{"compound": "YCu2BiO2Se2", "space_group": "Cm", "method": "GGA-PBEsol", "formation energy [eV per atom]": -1.37}
{"compound": "Hf3C2", "space_group": "P-3m1", "method": "r²SCAN", "formation energy [eV per atom]": -0.92}
{"compound": "fergusonite YNbO4", "space_group": "C2/c", "method": "DD-RSH-CAM", "theoretical band gap [eV]": 6.41, "measured": "band gap 4.4 eV (transmittance)"}
{"compound": "Pb4SiC5", "space_group": "R3m", "method": "MN15-L", "theoretical band gap [eV]": 0.00}
{"compound": "Ge2H6O2S", "space_group": "Cmcm", "method": "HSE06+D3", "lattice constant a [Å]": 7.820, "lattice constant b [Å]": 9.502, "lattice constant c [Å]": 8.532, "density [g/cm³]": 2.256, "mean distance to the nearest neighbour [Å]": 1.499, "shortest distance from Ge to its first shell of neighbours [Å]": 1.515}
{"compound": "C5H8BrIN2OSe", "space_group": "P-1", "method": "HSE06+D3(BJ)", "formation energy [eV per atom]": -0.30}
{"compound": "Eu3Cu3Sb4", "space_group": "I-43d", "method": "PBE+U", "formation energy [eV per atom]": -0.55}
{"compound": "BaCeCo2O6", "space_group": "P4/mmm", "method": "SevenNet-l3i5 (machine-learned potential)", "bulk modulus [GPa]": 62}
{"compound": "BaLuCuS2Se", "space_group": "Cmcm", "system": "on the lattice of BaLaCuS2Se", "method": "HSE", "theoretical smallest direct gap [eV]": 2.254}
{"compound": "ZnAl4As4Se", "space_group": "R3m", "method": "vdW-DF", "remark": "doubtful", "mean electron effective mass [electron masses]": 0.36}
{"compound": "OsHBr2Cl4", "space_group": "C2/m", "system": "-1% biaxial strain in the (100) plane", "method": "HSE06+D3", "longest distance from Cl to its first shell of neighbours [Å]": 2.270, "strain normal to the (100) plane [%]": 0.478}
{"compound": "tetragonal perovskite strontium stannate", "system": "at 1.5 GPa", "method": "HSE", "change in volume [%]": -0.903}
{"compound": "RbTmSe2", "space_group": "R-3m", "method": "GGA-PBEsol", "density [g/cm³]": 5.816, "mean distance to the nearest neighbour [Å]": 2.982, "lattice constant a [Å]": 4.169, "lattice constant c [Å]": 23.46, "mean distance from the Rb site to its 6 nearest neighbours [Å]": 3.396}
{"compound": "CdHfN2", "space_group": "P3m1", "method": "PET-OMAD-S+D3(BJ) (machine-learned potential)", "volume [Å³ per atom]": 13.1}
{"compound": "TiNbMn4", "space_group": "F-43m", "method": "r²SCAN", "remark": "doubtful", "volume [Å³ per atom]": 13.4}
{"compound": "SrMnPb", "space_group": "P4/nmm", "system": "on the lattice of SrMnGe", "method": "HSE", "theoretical band gap [eV]": 0.00}
{"compound": "SnGa4S7", "space_group": "Pc", "system": "-1% biaxial strain in the (001) plane", "method": "HSE", "theoretical band gap [eV]": 3.41, "measured": "unstrained SnGa4S7 (Pc): band gap 3.1 eV"}
{"compound": "Co2Ga2Se5", "space_group": "P-3m1", "system": "at 3 GPa", "method": "HSE", "spin polarisation near the Fermi level [%]": 100, "largest spin moment on one atom [μB]": 1.375}
{"compound": "LiNaBi2Se4", "space_group": "P2/m", "method": "GGA-PBEsol", "shear modulus (Hill average) [GPa]": 22.96, "Young's modulus (Hill average) [GPa]": 57.51, "Poisson's ratio (Hill average)": 0.252, "longitudinal speed of sound in a polycrystal [km/s]": 3.306, "transverse speed of sound in a polycrystal [km/s]": 1.902}
{"compound": "wurtzite cadmium selenide", "space_group": "P6_3mc", "system": "+6.75% shear strain between [11-20] and [0001]", "method": "TPSS", "energy relative to the unstrained cell [meV/atom]": 5.230, "shear stress [GPa]": 0.830}
{"compound": "C4H7I2NS2", "space_group": "Cc", "system": "at 10 GPa", "method": "MACE-MPA-0+D3(BJ) (machine-learned potential)", "remark": "without LO-TO splitting", "highest zone-center phonon frequency [cm⁻¹]": 3130}
{"compound": "Zr4NbC5", "space_group": "I4/m", "method": "HSE", "volume [Å³ per atom]": 12.5}
{"compound": "Ba2Zn7Sn", "space_group": "P-4m2", "method": "GGA-PBEsol", "formation energy [eV per atom]": -0.23}
{"compound": "CaAuAs", "space_group": "P6_3mc", "method": "GGA-PBEsol", "lattice constant a [Å]": 4.385, "lattice constant c [Å]": 7.812, "density [g/cm³]": 7.962, "mean distance to the nearest neighbour [Å]": 2.735}
{"compound": "Pb2CaB6O12", "space_group": "R-3", "method": "vdW-DF-cx", "hole mass (harmonic mean over directions) [m_e]": 1.742}
{"compound": "Fe4IrCoGe2", "space_group": "P-4m2", "method": "MACE-MPA-0 (machine-learned potential)", "formation energy [eV per atom]": -0.10}
{"compound": "BaSc2S4O12", "space_group": "P-1", "method": "mBEEF", "hole mass (harmonic mean over directions) [m_e]": 1.972}
{"compound": "Ca2SnSiP4", "space_group": "I-4", "method": "SOGGA11", "remark": "doubtful: it relaxed to a cell whose proportions differ from the given one's by over 8%", "hole mass (harmonic mean over directions) [m_e]": 0.357}
{"compound": "Ba2Y2O4IBr", "space_group": "P4mm", "method": "SevenNet-0 (machine-learned potential)", "remark": "without LO-TO splitting", "highest zone-center phonon frequency [cm⁻¹]": 469}
{"compound": "Pb5HgS6", "space_group": "C2/m", "system": "+1.6% biaxial strain in the (001) plane", "method": "GGA-PBEsol", "theoretical band gap [eV]": 0.29}
{"compound": "PbZnTe2", "space_group": "C2/m", "method": "r²SCAN", "lattice constant a [Å]": 7.136, "lattice constant b [Å]": 14.33, "lattice constant c [Å]": 7.687, "density [g/cm³]": 6.801, "mean distance to the nearest neighbour [Å]": 2.761, "β of the conventional cell [°]": 100.5}
{"compound": "Cu2ZnSnSe2Te2", "space_group": "C2", "method": "r²SCAN", "formation energy [eV per atom]": -0.37}